DFT results

crystal  space group  case  theory  theoretical bandgap energy [eV]  expt.
orthorhombic Zr3Co2Ni2Si5  Pmm2  using the Ti3Co2Ni2Si5 cell parameters  r²SCAN  0.00  -
h-BN  P63/mmc  -  HSE06  4.82  optical gap 5.9 eV (hexagonal (hBN), electron energy loss spectroscopy)
trigonal PbSiC2  P3m1  -3% isotropic strain within the (0001) plane  WC  0.30  -
tetragonal ordered Cs2Na0.5Li0.5SbCl6  I4/mmm  -  RPBE  1.13  -
monoclinic ScAlO3  C2/c  P = 8 GPa  r²SCAN  4.58  -
orthorhombic AlB3N4  Imm2  -  PBE0  4.65  -
hexagonal VSe  P63mc  -  LDA  0.00  -
Ge2N2O  Cmc21  +0.5% biaxial strain in the (001) plane  PBE0@PBE  4.95  -
cubic NaI  Fm-3m  -  revPBE  3.65  band gap 5.8 eV
orthorhombic CuZn3Sn2  Pmm2  +1.5% isotropic strain within the (100) plane  GGA-PBEsol  0.00  -
hexagonal SnC  P63mc  -  GGA-PBE  0.73  -
tetragonal Li2Mg2CS  P4mm  -  WC  1.04  -
cubic C  Fd-3m  P = 1.5 GPa  LDA  4.18  C (diamond, Fd-3m) at ambient pressure: band gap 5.5 eV
GeSiC2  P-6m2  -  PBEsol+D3(BJ)-ATM  1.21  -
Si3CGe2  Cm  +1% biaxial strain in the (010) plane  r²SCAN  0.00  -
monoclinic ordered Ta0.4Nb0.6N  C2/m  P = 4 GPa  GGA-PBEsol  0.00  -
alpha-Sn2P2O7  P21/c  -  revPBE  3.39  -
rhombohedral CuFeSe2  R-3m  relaxed from C2/m  PW91  0.00  -
Bi5SbTe9  -  atomically thin sheet  GGA-PBEsol  0.82  -
rhombohedral HfSiC2  R3m  -3% isotropic strain within the (0001) plane  GGA-PBEsol  0.73  -
Li2SrSnS4  I-42m  +1.2% uniaxial strain along [100]  HSE06@PBE  3.55  unstrained Li2SrSnS4 (tetragonal, I-42m): band gap 3.1 eV
trigonal AsGa3N4  P3m1  -  PBE0@PBE  1.35  -
Ba2TiSnO6  Pmm2  +2% biaxial strain in the (001) plane  PBEsol0  3.60  -
MgZnHfSnO6  R3  +2.4% uniaxial strain along [0001]  HSE06@PBE  4.93  -